First-principles data

1. PtSeS (space group P2/m), P2/m order with 67% unlike pairs: TM calculated bandgap 0.56 eV
2. KIrSe2 (space group P-3m1), on the lattice of KIrS2: PBEsol C33 144.6 GPa, C44 53.42 GPa, Poisson's ratio (Voigt–Reuss–Hill average) 0.335, polycrystalline longitudinal sound velocity 4.562 km s⁻¹, polycrystalline transverse sound velocity 2.273 km s⁻¹, elastic Debye temperature θD 280.2 K
3. HgZn2S2Se (space group R3m): mBJ calculated minimum direct band gap 1.263 eV
4. Ca2BiTaO6 (space group C2/m): HSE06@PBE calculated minimum direct band gap 3.728 eV
5. Ag2Cu3 (space group R-3m): AM05 electronic DOS in a window of about ±0.2 eV centered on the Fermi energy 0.290 states/eV per atom
6. Li3NbS2Se2 (space group Cmm2): HSE06 calculated bandgap 3.44 eV
7. Co2NiAg (space group P21/m): r²SCAN net magnetic moment μ 1.08 μB/atom
8. TiCo2PtSi4 (space group Pm): PBEsol mean Pt-site bond distance (CN = 6) 2.448 angstrom
9. CsIF6 (space group R-3m): PBEsol C44 2.62 GPa, Poisson's ratio (Voigt–Reuss–Hill average) 0.360, polycrystalline longitudinal sound velocity 1.941 km s⁻¹, polycrystalline transverse sound velocity 0.909 km s⁻¹, elastic Debye temperature θD 111.1 K
10. AgCuHgGeTe4 (space group C2), C2 order: LDA (remark: doubtful: it includes the strain energy of another functional's geometry) ΔE vs. I-4 order 57.92 meV/atom
11. TiNbPd8 (space group P4/m), at 4 GPa: HSE06 calculated bandgap 0.00 eV
12. BaMgO2 (space group P4/mmm): MACE-MPA-0 (machine-learned potential) V/N 17.3 Å³ per atom
13. V9W4 (space group R-3m): PBEsol calculated bandgap 0.00 eV
14. Ti2Pt3 (space group Cmcm): vdW-DF electronic DOS in a window of about ±0.2 eV centered on the Fermi energy 0.645 states/eV per atom
15. TaSn (space group P63/mmc): PET-OMAD-S (machine-learned potential) (remark: without LO-TO splitting) maximum zone-center phonon frequency (no LO-TO splitting) 240 cm^-1
16. Sr2Os4GeP3 (space group Amm2), at 6 GPa: r²SCAN cell length a 5.812 angstrom, length of lattice vector b 5.813 angstrom, unit cell dimension c 10.25 angstrom, volumetric mass density 10.56 g/cm³, average nearest-neighbour interatomic distance 2.501 angstrom, d_min(Os–first shell) 2.311 angstrom
17. TiSnTaS6 (space group P3m1), +1% uniaxial strain along [11-20], other dimensions held: r²SCAN+D3(BJ) average nearest-neighbour interatomic distance 2.480 angstrom
18. titanium carbide (space group P63/mmc), at 2 GPa: SCAN V/N 10.6 Å³ per atom; vs experiment: TiC (Fm-3m) at ambient pressure: volume 10.13 Å³/atom (diffraction)
19. lead telluride (space group P63/mmc), -2% uniaxial strain along [0001]: SCAN energy relative to the unstrained structure 2.277 meV/atom, uniaxial stress (tension positive) -0.991 GPa
20. Sc2PdSi2 (space group C2/m), +1.2% uniaxial strain along [001]: PET-OMAD-S (machine-learned potential) V/N 17.0 Å³ per atom
21. PbHg2SeTe2 (space group Cm): PBEsol V/N 34.8 Å³ per atom
22. WMoSi3C5 (space group R3m), -4.5% biaxial strain in the (0001) plane: MACE-MPA-0 (machine-learned potential) V/N 10.7 Å³ per atom
23. ZrW4Se10 (space group P-3m1): GFN1-xTB (tight binding) V/N 19.2 Å³ per atom
24. K3NaAg2SbBi (space group Imm2): r²SCAN calculated bandgap 1.24 eV